PBEsol gives HfMoFe2Sb2 [R3m] an elastic modulus C$_{13}$ of 125.1 GPa, an elastic modulus C$_{33}$ of 271.7 GPa, an elastic modulus C$_{44}$ of 91.33 GPa, a Hill-averaged Poisson ratio of 0.292, a longitudinal sound speed in the polycrystalline material of 5.303 km/s and a shear sound speed (polycrystalline) of 2.875 km/s. PBEsol+D3(BJ) predicts that a sheet of In2SeS [Pm] (2 layers) has a calculated energy gap of 1.19 eV. PBEsol gives Al$_2$Ga$_3$InAs$_2$Sb$_4$ [#5] a formation enthalpy of 0.02 eV atom⁻¹. PBE gives corundum-type In$_2$O$_3$ a calculated energy gap of 0.96 eV. Experiment gives it an optical gap of 3.7 eV (corundum (α)). LDA predicts that ordered PbS$_{0.6}$Te$_{0.4}$ [#166] (remark: doubtful: it includes the strain energy of another functional's geometry) has a formation enthalpy of -0.56 eV atom⁻¹. PBE+D3 predicts that a 2D form of epsilon-InSe (thickness of 2 layers) has an E$_{vac}$ − E$_{VBM}$ of 5.65 eV. PET-OMAD-S+D3(BJ) (machine-learned potential) predicts that In2PAs [R3m] has a formation enthalpy of -0.13 eV atom⁻¹. PW91 gives the ZnPd$_3$(0001) surface [#194] (4.5 Å thick film) (remark: doubtful: it includes the strain energy of another functional's geometry) a surface energy σ of 1.20 J m⁻². PBEsol gives a neutral Sc vacancy (site 2 of 2) in ScInN2 [C2/m] (24-atom cell) a calculated largest E$_g$ near the Fermi energy of 1.241 eV and a calculated ε(lowest unoccupied) − ε(highest occupied) of 0.000 eV. HSE06@PBE predicts that InS [#194] has a calculated energy gap of 1.53 eV. In experiments on InS (Pnnm), the band gap is 1.9 eV (single crystal, 300 K, optical measurements). PBE gives a (110) slab of ordered InTe$_{0.5}$Se$_{0.5}$ (roughly 9 Å in thickness, a {100} face of the cubic parent, outermost indium substituted with lanthanum) a mean distance to the closest neighbouring atom of 3.040 angstrom, a thickness t measured between outermost atomic centres of 7.646 angstrom and a distance from a substituted site to the nearest host atom in the film of 3.080 angstrom. r2SCAN+D3(BJ) gives a 2D form of 4H-NbSe$_2$ (thickness of 2 layers) (remark: doubtful: the k-mesh, or the interpolation on it, may be too coarse) a cleaving energy of 0.45 J m⁻². PBE gives Si$_3$Ge$_2$C [#6] an average distance between Ge and its 4 nearest neighbours of 2.346 angstrom and an average distance between C and its 4 nearest neighbours of 2.062 angstrom. MACE-MPA-0+D3(BJ) (machine-learned potential) predicts that a neutral C-on-Si antisite (site 2 of 2) in SnSi$_2$C$_3$ [#156] (pure-element reservoirs, 24-atom supercell) has a formation enthalpy of 4.73 eV. revPBE gives B1 HfC a D(E$_F$) of 0.146 states/eV per atom. PBEsol gives the ZnTe(110) surface (8.6 Å thick film) an electron affinity of 3.33 eV. In experiments on ZnTe (cubic, F-43m), the electron affinity is 3.5 eV.